Compound & Symmetry & Case & measured & Functional & Remark & Result \\
\hline
AgAs$_{2}$CuTe$_{2}$ & Pmn2$_{1}$, No. 31 & - & - & PBE+D3(BJ) & - & computed band gap 0.00 eV \\
zinc-blende SiGe & F-43m & +1.6% biaxial strain in the (110) plane & Si0.5Ge0.5 (diamond-type random alloy, Fd-3m): highest zone-centre phonon 490 cm⁻¹ (film, 300 K, Raman scattering) & Tersoff (force field) & without LO-TO splitting & highest phonon wavenumber at q = 0 (without LO–TO splitting) 440 cm^-1 \\
tsumoite (bismuth monotelluride) & - & biaxial ε$_{∥}$ = +2.4%, (0001) plane & - & LDA & - & E(ε) − E(0) 8.135 meV atom⁻¹; half-trace of the in-plane stress tensor (compression negative) 1.607 GPa \\
Au$_{5}$Sr & P6/mmm, No. 191 & - & - & AM05 & - & D(E) averaged from about 0.2 eV below to about 0.2 eV above E$_{F}$ 0.326 states/eV per atom \\
FeNbTe$_{3}$ & P2$_{1}$/m, No. 11 & NSP calculation & - & PBE+D3(BJ) & - & a-axis length 7.182 Å; b lattice parameter 3.487 Å; length of lattice vector c 9.870 Å; theoretical density 7.543 g/cm³; mean NN distance 2.602 Å \\
Ag$_{2}$Cd & I4/mmm, No. 139 & biaxial ε$_{∥}$ = -1.5%, (001) plane & - & PET-OMAD-S (machine-learned potential) & - & E(ε) − E(0) 0.612 meV atom⁻¹; half-trace of the in-plane stress tensor (compression negative) -0.312 GPa \\
Ta3Al2C3Si2 & R3m & -0.75% biaxial strain in the (10-10) plane & - & PBEsol & - & V/N 12.6 Å³/atom \\
SbTe$_{3}$Tl$_{3}$ & R3m, No. 160 & - & - & LDA & - & computed band gap 0.49 eV \\
hexagonal copper(II) sulfide & - & under uniaxial strain of +3.6% in the [0001] direction, other dimensions fixed & - & PBE & - & D(E) averaged from about 0.4 eV below to about 0.4 eV above E$_{F}$ 0.322 states/eV per atom; E(ε) − E(0) 9.564 meV atom⁻¹; σ$_{uniaxial}$ (tensile > 0) 4.880 GPa \\
GaInSb$_{2}$ & Cm, No. 8 & ordered Cm structure & - & HSE06 & doubtful: it includes the strain energy of another functional's geometry & total-energy difference E − E(ordered P1) 6.932 meV atom⁻¹ \\
AgK$_{2}$Se$_{4}$V & Fddd, No. 70 & - & - & PET-OMat-S+D3(BJ) (machine-learned potential) & - & ΔE$_{f}$ -0.82 eV atom⁻¹ \\
Br$_{6}$CdSn & - & freestanding sheet, in the unit cell of ZnSnBr$_{6}$ & - & r2SCAN & - & electron affinity 5.09 eV \\
TlGaTi2S6 & Pmm2 & -1.5% uniaxial strain along [100] & - & PBEsol & - & V/N 23.1 Å³/atom \\
AsGeIr$_{6}$ & R$\bar{3}$m, No. 166 & - & - & PBEsol & - & V/N 14.7 Å³/atom \\
CrMo$_{2}$N$_{6}$Ti$_{3}$ & P$\bar{6}$, No. 174 & biaxial ε$_{∥}$ = +0.75%, (0001) plane & - & PBEsol & - & V/N 10.1 Å³/atom \\
In$_2$GaAlSe$_6$ & P$\bar{6}$m2 & 1.5 GPa & - & PBEsol & - & a-axis length 4.140 Å; length of lattice vector c 16.01 Å; theoretical density 5.593 g/cm³; mean NN distance 2.545 Å; shortest In nearest-neighbour distance 2.772 Å; longest center-to-vertex distance in the In coordination polyhedron 2.783 Å \\
Cd$_{5}$O$_{6}$Zn & P$\bar{3}$m1, No. 164 & at 10 GPa & Cd5O6Zn (alloy, Fm-3m): optical gap 2.88 eV (film, optical absorption) & HSE06 & doubtful: the step to a band edge, which was taken from another method's bands, may not hold here & computed band gap 1.19 eV \\
pirquitasite (silver zinc tin sulfide) & I$\bar{4}$, No. 82 & - & - & r2SCAN+D3(BJ)-ATM & - & V/N 22.7 Å³/atom \\
CrO$_{6}$Te & Amm2, No. 38 & - & - & rev-vdW-DF2 & - & theoretical density 4.268 g/cm³; mean NN distance 1.768 Å; a-axis length 7.138 Å; b lattice parameter 5.481 Å; length of lattice vector c 5.482 Å; average of the 6 shortest interatomic distances from the Te site 1.933 Å \\
O$_{4}$TiZr & R$\bar{3}$m, No. 166 & - & O4TiZr (alloy, Pbcn): band gap 3.65 eV (diffuse reflectance at room temperature) & LAK & - & computed smallest valence-to-conduction band gap at the same k-point 2.386 eV \\
BaZnVO4 & I4mm & at 10 GPa & - & PET-OMat-S (machine-learned potential) & - & V/N 13.5 Å³/atom \\
S$_{8}$Sn$_{3}$Zr & - & freestanding sheet & - & rSCAN & - & CBM effective mass 0.37 mₑ \\
MoS$_{2}$Se$_{2}$W & Cm, No. 8 & - & MoS2Se2W (alloy, P63/mmc): optical gap 1.74 eV (nanostructure, UV-Vis absorbance) & GW (G0W0 from PBEsol) & - & computed smallest valence-to-conduction band gap at the same k-point 1.749 eV \\
KMnNaO$_{3}$ & Cmcm, No. 63 & - & - & PBE+U & - & net magnetic moment μ 0.00 μ_B/atom \\
BiSbSeTe2 & - & sheet, +3% uniaxial strain in its plane, at right angles to a shortest lattice vector & - & PBE0@PBE & - & computed band gap 1.49 eV \\
N$_{3}$NbTaTi & Imm2, No. 44 & +3.6% shear deformation between [010] and [100] & - & PBEsol & - & mean NN distance 2.134 Å; shortest Ti nearest-neighbour distance 2.086 Å; longest center-to-vertex distance in the Ti coordination polyhedron 2.164 Å \\
LaYO3 & P3m1 & -0.75% uniaxial strain along [0001] & - & PBEsol & - & a-axis length 3.786 Å; length of lattice vector c 5.868 Å; theoretical density 6.287 g/cm³; mean NN distance 2.302 Å; shortest La nearest-neighbour distance 2.327 Å; longest center-to-vertex distance in the La coordination polyhedron 2.579 Å \\
AlAs$_{2}$Ga & P3m1, No. 156 & - & - & PBE0@PBE & - & computed band gap 2.13 eV \\
GaInSeTe & P3m1, No. 156 & +1.8% shear deformation between [11$\bar{2}$0] and [1$\bar{1}$00] & - & PBE+D3(BJ) & - & CBM effective mass 0.07 mₑ \\
SnSi6Ge7 & C2 & -1% biaxial strain in the (100) plane & - & mBJ & - & computed band gap 1.04 eV \\
Li$_{2}$NbO$_{6}$Ta & R$\bar{3}$, No. 148 & at 2 GPa & - & PBE & - & a-axis length 5.182 Å; length of lattice vector c 13.80 Å; theoretical density 5.955 g/cm³; mean NN distance 1.986 Å; shortest O nearest-neighbour distance 1.984 Å; longest center-to-vertex distance in the O coordination polyhedron 1.994 Å \\
NiAuIn & P3m1 & - & - & SevenNet-0 (machine-learned potential) & - & ΔE$_{f}$ -0.07 eV atom⁻¹ \\